Simulation summary

Within r2SCAN+U, tetragonal CuFeF6 (space group P4_2/n) is found to have a calculated minimum direct energy gap of 1.89 eV.
cubic Ru2ReGa (space group Fm-3m) was studied in r2SCAN, where its mass per unit volume equals 13.46 g/cm3, its energy above the convex hull of competing phases equals 241 meV/atom and its E_coh equals 5.72 eV/atom.
Within r2SCAN, K2LiTlBi2 (space group Ibam) is found to have a V/N of 34.6 Å³ per atom.
Within PBEsol+DMFT at 600 K, paramagnetic, triclinic Mn3O5 (space group P-1) is found to have a maximum instantaneous local moment along a single axis (DMFT) of 4.83 μB and a maximum single-axis long-lived local moment of the paramagnetic phase from DMFT of 4.8 μB.
BaP3 (space group C2/m) was studied in r2SCAN+rVV10, where its formation energy equals -0.78 eV/atom.
Within r2SCAN+rVV10, rocksalt CaS is found to have a formation energy of -2.48 eV/atom. Experimentally, it has a formation enthalpy of -480 kJ/mol, or -2.5 eV/atom (298 K).
Within rev-vdW-DF2, orthorhombic ThTe3 (space group Cmcm) is found to have a V/N of 32.0 Å³ per atom.
Within r2SCAN, rhombohedral TlMnRhSe3 (space group R3m) is found to have a largest atomic magnetic moment of 4.15 μB, a saturation magnetic polarisation Js of 0.00 T and a magnetic energy difference ΔE = E_other − EFM (lowest-energy other order) of -124 meV per magnetic atom.